Computed values

Ga8Te3Se3S2 (Pm) (+4.5% shear strain between [100] and [010]) was studied in HSE06@PBE, where its calculated minimum direct energy gap equals 1.125 eV. Mg3Sb2P4 (P-43m) (+3.6% biaxial strain in the (001) plane) was studied in MACE-MPA-0 (machine-learned potential) (remark: without LO-TO splitting), where its highest phonon wavenumber at q = 0 (without LO–TO splitting) equals 276 cm-1. Al$_2$NP (#156) ((10$\bar{1}$0) biaxial strain, ε = -2.25%) was studied in PBE (remark: without LO-TO splitting), where its highest phonon wavenumber at q = 0 (without LO–TO splitting) equals 663 cm-1. Within PBE, ordered Ga$_{0.5}$Al$_{0.5}$Sb (#8) (+4.5% shear, axes [100] and [010]) is found to have a direction-averaged hole mass m$_h$ (harmonic mean) of 0.072 mₑ, an energy difference ΔE with respect to the unstrained lattice of 4.502 meV/atom and a shear stress component of 1.067 GPa. PtGeO$_2$ (#99) was studied in PBE, where its calculated minimum direct energy gap equals 0.925 eV. In experiments on GaP (F-43m), the density is 4.13 g/cm³ (theoretical density). In experiments on GaP (P63mc), a = 3.842, c = 6.335 Å (nanostructure, synchrotron X-ray diffraction). Within PBE, hexagonal GaP is found to have an a-axis length of 3.883 angstrom, a cell length c of 6.398 angstrom, a ρ of 4.003 g/cm³, a mean nearest-neighbour (NN) spacing of 2.382 angstrom, a shortest Ga–X distance (X in the first shell) of 2.382 angstrom and a distance from gallium to the furthest atom in its first coordination sphere of 2.393 angstrom. Within LDA, In2SiF6 (Fm-3m) is found to have a softest optical mode frequency at q = 0 (negative if unstable) of 60.43 cm-1. Within PET-OMAD-S (machine-learned potential), 24R-SiC (R3m) (+1.5% biaxial strain in the (0001) plane) is found to have an energy difference ΔE with respect to the unstrained lattice of 7.976 meV/atom and an average in-plane stress (tensile positive) of 8.011 GPa.